Compound	Space group	experimental value	Theory	Result
Rh2O3(II)-type Fe2O3	Pbcn	Fe2O3 (R-3c): volume 10.06 Å³/atom (diffraction)	r2SCAN meta-GGA	volume 9.7 Å³ per atom
MoO4Sn2	P21/c	-	r2SCAN+rVV10	net moment 0.00 μB per atom